Computed values

Crystal & Symmetry & Case & Functional & Remark & Result & experimental value \\
\hline
Si$_{4}$SrZn$_{4}$Zr & P4mm & - & DFT (PBE) & - & D$_{calc}$ 5.104 g/cm3; mean NN distance 2.579 Å; cell length a 4.138 Å; unit cell dimension c 10.50 Å; average Zn-site bond length (first coordination sphere) 2.501 Å & - \\
AuInSe$_{2}$ & I4/mcm & on the lattice of TlInSe2 & LDA (VWN) & - & calculated energy gap 0.0 eV & - \\
Al$_{2}$GaIn$_{3}$P$_{6}$ & P3m1 & +1.12% shear strain between [11-20] and [0001] & DFT (PBEsol) & - & calculated energy gap 0.8 eV & - \\
4H-Ge & - & +1.5% biaxial strain in the (0001) plane & PBE0 & doubtful: the step to a band edge, which was taken from another method's bands, may not hold here & calculated energy gap 0.4 eV & - \\
As$_{2}$Ga$_{3}$P & P3m1 & - & DFT (PBE) & - & cell length a 4.006 Å; unit cell dimension c 9.812 Å; D$_{calc}$ 4.748 g/cm3; mean NN distance 2.433 Å; min. Ga–1NN distance 2.387 Å; maximum distance from Ga to its first-shell neighbors 2.487 Å & - \\
LuNaSSe & I41md & +1.5% uniaxial strain along [110], other dimensions held & PBE+D3 & - & harmonic mean of the directional hole effective masses 0.518 m₀; energy difference ΔE with respect to the unstrained lattice 2.033 meV atom⁻¹; uniaxial stress σ (positive in tension) 1.834 GPa & - \\
C$_{8}$Mn$_{6}$Ta$_{7}$ & P6/m & - & DFT (PBE) & - & cell length a 9.567 Å; unit cell dimension c 2.992 Å & - \\
BiSbTe3 & C2 & - & DFT-LDA & - & enthalpy of formation -0.1 eV/atom & - \\
half-Heusler BiLuNi & - & - & DFT (PBEsol) & - & D$_{calc}$ 11.70 g/cm3; mean NN distance 2.733 Å; cell length a 6.310 Å; avg. NN distance at the Lu site (4 neighbors) 2.733 Å & a = 6.34 Å (half-Heusler (MgAgAs type), single crystal, X-ray diffraction) \\
C$_{5}$NbTa$_{2}$V$_{2}$ & Immm & - & DFT (PBE) & - & volume per atom 10 Å³ per atom & - \\
AuPdSn$_{8}$ & C222 & -1.5% uniaxial strain along [010] & DFT-LDA & - & average DOS within approximately ±0.2 eV of the Fermi level 0.366 states/eV per atom; energy difference ΔE with respect to the unstrained lattice 1.201 meV atom⁻¹; uniaxial stress σ (positive in tension) -1.071 GPa & - \\
GeO$_{4}$Ti & Cmmm & - & DFT (PBEsol) & - & wavenumber of the lowest-lying optical phonon at the Brillouin zone centre (negative if imaginary) 98.90 cm^-1 & - \\